Computed values

compound & space group & system & functional & remark & average volume per atom [Å3/atom] & measured \\
\hline
rock-salt HfN & Fm-3m & at 6 GPa & CHGNet 0.3.0 (machine-learned potential) & - & 11.4 & HfN (Fm-3m) at ambient pressure: volume = 11.53 Å³/atom (diffraction) \\
VB & Fm$\bar{3}$m & - & DFT-LDA & - & 9.4 & VB (Cmcm): volume = 9.43 Å³/atom (diffraction) \\
BaCoOSe & Cmcm & ε$_{biax}$ = +1.2% in the (001) plane & DFT (PBEsol) & - & 20.1 & - \\
GaB$_7$N$_8$ & Imm2 & - & r2SCAN+D3(BJ) & - & 9.7 & - \\
ZnSiO$_3$ & C2/m & [010] axis strained uniaxially by +1% & r2SCAN meta-GGA & - & 9.5 & unstrained ZnSiO3 (C2/c): volume = 11.05 Å³/atom (diffraction) \\
WO$_2$Se & P4/mmm & - & PET-OMat-S (machine-learned potential) & - & 18.7 & - \\
Zr$_4$C$_3$N & Pm$\bar{3}$m & - & DFT (PBE) & - & 12.8 & - \\
Si$_5$C$_3$ & R3m & - & PBE+D3(BJ) & - & 11.3 & - \\
Pb$_2$SeTe & P3m1 & - & PBE+rVV10L & - & 40.0 & - \\
Cr2ZrTiN4 & Pmm2 & - & DFT (PBEsol) & - & 9.6 & - \\
FePdB & Ima2 & - & DFT (PBEsol) & - & 10.3 & - \\
LiMgNdHg & F-43m & - & DFT (PBEsol) & not the ground state & 23.4 & - \\
Mn2IrCo & C2/m & at 2.5 GPa & PET-OMat-S (machine-learned potential) & not the ground state & 11.6 & - \\
Nb$_2$CN & P4/mmm & ε$_{biax}$ = -1% in the (001) plane & DFT (PBEsol) & - & 10.5 & - \\
FeB-type TiSi & - & external pressure of 20 GPa & DFT (PBE) & - & 13.4 & - \\
K$_2$AuGaI$_6$ & P4/mmm & - & SevenNet-0 (machine-learned potential) & - & 39.6 & - \\